Calculated properties

We ran GGA-PBE on rhombohedral aluminium oxide (R3m) (-2% (0001) biaxial strain) and found that its lattice parameter a is 2.980 Å, its unit-cell edge length c is 17.70 Å, its ρ_calc is 3.733 g cm⁻³, its average nearest-neighbour interatomic distance is 1.864 Å, its shortest bond length from O to its first coordination sphere is 1.721 Å and its longest O–neighbour distance in the first coordination sphere is 2.006 Å. In experiments on unstrained Al2O3 (phase not stated), the density is 4 g/cm³ (fiber).
We ran LDA on cubic Mo2Co (Fm-3m) (at a pressure of 3 GPa) and found that its lattice parameter a is 5.611 Å, its ρ_calc is 9.433 g cm⁻³, its average nearest-neighbour interatomic distance is 2.429 Å, its shortest bond length from Mo to its first coordination sphere is 2.429 Å, its longest Mo–neighbour distance in the first coordination sphere is 2.429 Å and its ΔV/V is -1.200 %.
When epsilon-cobalt monosilicide is calculated with GGA-PBEsol, the lattice parameter a is 4.385 Å, the ρ_calc is 6.857 g cm⁻³, the average nearest-neighbour interatomic distance is 2.297 Å, the shortest bond length from Si to its first coordination sphere is 2.297 Å and the longest Si–neighbour distance in the first coordination sphere is 2.714 Å. Measurements on it find a = 4.444 Å (B20) and a density of 6.5 g/cm³ (B20).
When W2Mo2Se3Te5 (Pm) (+0.5% uniaxial strain along [010]) is calculated with PBE+D3(BJ), the lattice parameter a is 6.127 Å, the lattice constant b is 3.413 Å, the unit-cell edge length c is 13.03 Å, the ρ_calc is 8.746 g cm⁻³, the average nearest-neighbour interatomic distance is 2.656 Å and the shortest bond length from Se to its first coordination sphere is 2.529 Å.
We ran LDA on orthorhombic Sb2WO6 (Aea2) and found that its lattice parameter a is 5.290 Å, its lattice constant b is 16.57 Å, its unit-cell edge length c is 5.368 Å, its ρ_calc is 7.389 g cm⁻³, its average nearest-neighbour interatomic distance is 1.925 Å and its shortest bond length from W to its first coordination sphere is 1.800 Å. As measured, Sb2WO6 (tungstibite, P21212) has a density of 6.9 g/cm³ (single crystal).
We ran GGA-PBEsol on alpha-quartz silicon dioxide (P3221) (+2% (0001) biaxial strain) and found that its lattice parameter a is 5.058 Å, its unit-cell edge length c is 5.439 Å, its ρ_calc is 2.484 g cm⁻³, its average nearest-neighbour interatomic distance is 1.622 Å, its shortest bond length from Si to its first coordination sphere is 1.622 Å and its longest Si–neighbour distance in the first coordination sphere is 1.624 Å. Measurements on unstrained SiO2 (quartz, P3121) find a density of 2.66 g/cm³ (specific gravity). Measurements on unstrained SiO2 (α-quartz, P3121) find a = 4.91, c = 5.371 Å (natural mineral, XRD Rietveld).
When orthorhombic La2YScO6 (Amm2) (at a pressure of 10 GPa) is calculated with GGA-PBEsol, the lattice parameter a is 3.726 Å, the lattice constant b is 9.040 Å, the unit-cell edge length c is 8.212 Å, the ρ_calc is 6.094 g cm⁻³, the average nearest-neighbour interatomic distance is 2.163 Å and the shortest bond length from La to its first coordination sphere is 2.308 Å.
We ran PBE+D3(BJ) on trigonal ordered In0.125Ga0.875Se (P3m1) and found that its lattice parameter a is 3.807 Å, its unit-cell edge length c is 31.93 Å, its ρ_calc is 5.115 g cm⁻³, its average nearest-neighbour interatomic distance is 2.488 Å, its shortest bond length from Se to its first coordination sphere is 2.485 Å and its longest Se–neighbour distance in the first coordination sphere is 2.613 Å.
We ran GGA-PBE on tetragonal Ba2ScTaO6 (P4/mmm) (-2.4% (001) biaxial strain) and found that its lattice parameter a is 4.032 Å, its unit-cell edge length c is 8.534 Å, its ρ_calc is 7.142 g cm⁻³, its average nearest-neighbour interatomic distance is 2.163 Å, its shortest bond length from Sc to its first coordination sphere is 2.016 Å and its longest Sc–neighbour distance in the first coordination sphere is 2.284 Å.
When orthorhombic NbNiSi (Pnma) is calculated with GGA-PBE, the lattice parameter a is 6.248 Å, the lattice constant b is 3.689 Å and the unit-cell edge length c is 7.111 Å.
When hexagonal YCrIr3B (P6/mmm) is calculated with GGA-PBE, the lattice parameter a is 5.451 Å and the unit-cell edge length c is 7.129 Å.
When monoclinic Ge8SSe4Te3 (Pm) is calculated with r²SCAN+rVV10, the lattice parameter a is 9.226 Å, the lattice constant b is 3.908 Å, the unit-cell edge length c is 11.16 Å, the ρ_calc is 5.412 g cm⁻³, the average nearest-neighbour interatomic distance is 2.562 Å and the conventional unit cell angle β is 91.02 degrees.
When orthorhombic Li2MnNiO3 (P212121) is calculated with PBE+U, the lattice parameter a is 5.970 Å, the lattice constant b is 6.000 Å and the unit-cell edge length c is 8.452 Å.
We ran GGA-PBEsol on MnFeCo3Ni3 (R-3m) and found that its lattice parameter a is 4.921 Å, its unit-cell edge length c is 12.17 Å, its ρ_calc is 9.049 g cm⁻³ and its average nearest-neighbour interatomic distance is 2.460 Å.
We ran GGA-PBE on orthorhombic InGa2As3 (Imm2) ([001] axis strained uniaxially by +1.5%) and found that its lattice parameter a is 4.140 Å, its lattice constant b is 12.43 Å, its unit-cell edge length c is 5.992 Å, its ρ_calc is 5.158 g cm⁻³, its average nearest-neighbour interatomic distance is 2.520 Å and its shortest bond length from In to its first coordination sphere is 2.650 Å.
When tetragonal ScBSe3 (I-4m2) (+1.5% (001) biaxial strain) is calculated with GGA-PBE, the lattice parameter a is 3.679 Å, the unit-cell edge length c is 15.63 Å, the ρ_calc is 4.596 g cm⁻³, the average nearest-neighbour interatomic distance is 2.348 Å, the shortest bond length from B to its first coordination sphere is 2.180 Å and the longest B–neighbour distance in the first coordination sphere is 2.180 Å.
We ran GGA-PBE on tetragonal CaPbTi2O6 (P4mm) and found that its lattice parameter a is 5.378 Å, its unit-cell edge length c is 4.644 Å, its ρ_calc is 5.428 g cm⁻³, its average nearest-neighbour interatomic distance is 1.976 Å, its shortest bond length from Pb to its first coordination sphere is 2.489 Å and its longest Pb–neighbour distance in the first coordination sphere is 2.800 Å.
We ran GGA-PBE on orthorhombic Ag4AlVO6 (F222) and found that its lattice parameter a is 7.873 Å, its lattice constant b is 8.224 Å, its unit-cell edge length c is 18.46 Å, its ρ_calc is 6.729 g cm⁻³, its average nearest-neighbour interatomic distance is 1.987 Å and its shortest bond length from V to its first coordination sphere is 1.842 Å.
When rhombohedral Zr2Rh4AlSb (R-3m) is calculated with r²SCAN, the lattice parameter a is 4.485 Å, the unit-cell edge length c is 22.76 Å, the ρ_calc is 9.331 g cm⁻³ and the average nearest-neighbour interatomic distance is 2.648 Å.
We ran r²SCAN on tetragonal LaRh2As2 (P4/nmm) (-1.5% (001) biaxial strain) and found that its lattice parameter a is 4.261 Å, its unit-cell edge length c is 10.11 Å, its ρ_calc is 8.950 g cm⁻³, its average nearest-neighbour interatomic distance is 2.628 Å, its shortest bond length from As to its first coordination sphere is 2.450 Å and its longest As–neighbour distance in the first coordination sphere is 2.539 Å. Experimentally, unstrained LaRh2As2 (tetragonal, P4/nmm) has a = 4.315, c = 9.862 Å.
When monoclinic V2PAsS6 (Cm) is calculated with PBE+D3(BJ), the lattice parameter a is 5.977 Å, the lattice constant b is 10.65 Å, the unit-cell edge length c is 6.452 Å, the ρ_calc is 3.433 g cm⁻³, the average nearest-neighbour interatomic distance is 2.233 Å and the conventional unit cell angle β is 109.6 degrees.
When trigonal EuCa4Zn5Ge5 (P3m1) is calculated with PBE+U, the lattice parameter a is 4.269 Å and the unit-cell edge length c is 21.77 Å.
When tetragonal ordered Ga0.4Al0.6As (I-4m2) (-1.6% (001) biaxial strain) is calculated with GGA-PBE, the lattice parameter a is 3.998 Å, the unit-cell edge length c is 29.04 Å, the ρ_calc is 4.257 g cm⁻³, the average nearest-neighbour interatomic distance is 2.469 Å, the shortest bond length from Ga to its first coordination sphere is 2.475 Å and the longest Ga–neighbour distance in the first coordination sphere is 2.475 Å.
We ran GGA-PBE on monoclinic Cd3ZnSSe3 (Pm) (+1.6% (001) biaxial strain) and found that its lattice parameter a is 7.081 Å, its lattice constant b is 4.318 Å, its unit-cell edge length c is 7.242 Å, its ρ_calc is 5.036 g cm⁻³, its average nearest-neighbour interatomic distance is 2.546 Å and its shortest bond length from Zn to its first coordination sphere is 2.377 Å.
When trigonal ordered In0.25Ga0.75S (P3m1) is calculated with PBE+D3(BJ), the lattice parameter a is 3.653 Å, the unit-cell edge length c is 15.65 Å, the ρ_calc is 4.153 g cm⁻³ and the average nearest-neighbour interatomic distance is 2.392 Å.
We ran PBE+D3(BJ) on 2H-lead diiodide (-3.6% (0001) biaxial strain) and found that its lattice parameter a is 4.395 Å, its unit-cell edge length c is 7.217 Å, its ρ_calc is 6.342 g cm⁻³, its average nearest-neighbour interatomic distance is 3.218 Å, its shortest bond length from I to its first coordination sphere is 3.218 Å and its longest I–neighbour distance in the first coordination sphere is 3.218 Å. In the lab, unstrained PbI2 (P-3m1) shows a = 4.557, c = 6.979 Å (298 K). In the lab, unstrained PbI2 (hexagonal, P-3m1) shows a density of 6160 kg/m³ (298 K).
When CdI2-type tin(IV) selenide (+2% (0001) biaxial strain) is calculated with PBE+D3(BJ), the lattice parameter a is 3.911 Å, the unit-cell edge length c is 5.849 Å, the ρ_calc is 5.928 g cm⁻³, the average nearest-neighbour interatomic distance is 2.748 Å, the shortest bond length from Se to its first coordination sphere is 2.748 Å and the longest Se–neighbour distance in the first coordination sphere is 2.748 Å. As measured, unstrained SnSe2 (CdI2-type layered, P-3m1) has a = 3.83 Å (single crystal, HRTEM). As measured, unstrained SnSe2 (trigonal, P-3m1) has a density of 6.01 g/cm³.
We ran GGA-PBEsol on PbZn4Se5 (R3m) and found that its lattice parameter a is 4.023 Å, its unit-cell edge length c is 53.14 Å, its ρ_calc is 5.775 g cm⁻³ and its average nearest-neighbour interatomic distance is 2.485 Å.
When trigonal WMo3S6Se2 (P3m1) (+2% (0001) biaxial strain) is calculated with PBE+D3(BJ), the lattice parameter a is 3.244 Å, the unit-cell edge length c is 24.30 Å, the ρ_calc is 6.166 g cm⁻³, the average nearest-neighbour interatomic distance is 2.438 Å, the shortest bond length from S to its first coordination sphere is 2.412 Å and the longest S–neighbour distance in the first coordination sphere is 2.423 Å.
We ran GGA-PBE on cinnabar-type mercuric telluride (+0.5% (0001) biaxial strain) and found that its lattice parameter a is 4.768 Å, its unit-cell edge length c is 10.38 Å, its ρ_calc is 7.998 g cm⁻³, its average nearest-neighbour interatomic distance is 2.734 Å, its shortest bond length from Hg to its first coordination sphere is 2.734 Å and its longest Hg–neighbour distance in the first coordination sphere is 2.734 Å. Measurements on unstrained HgTe (F-43m) find a density of 8.17 g/cm³.
We ran r²SCAN on orthorhombic Al2ZrO5 (Cmcm) and found that its lattice parameter a is 3.633 Å, its lattice constant b is 9.535 Å, its unit-cell edge length c is 10.30 Å, its ρ_calc is 4.193 g cm⁻³, its average nearest-neighbour interatomic distance is 1.883 Å and its shortest bond length from Al to its first coordination sphere is 1.816 Å.
We ran GGA-PBE on Cd4S3Te (Cm) (at 4 GPa) and found that its lattice parameter a is 15.54 Å, its lattice constant b is 4.228 Å, its unit-cell edge length c is 7.253 Å, its ρ_calc is 5.289 g cm⁻³, its average nearest-neighbour interatomic distance is 2.548 Å and its avg. NN distance at the Cd site (4 neighbors) is 2.587 Å.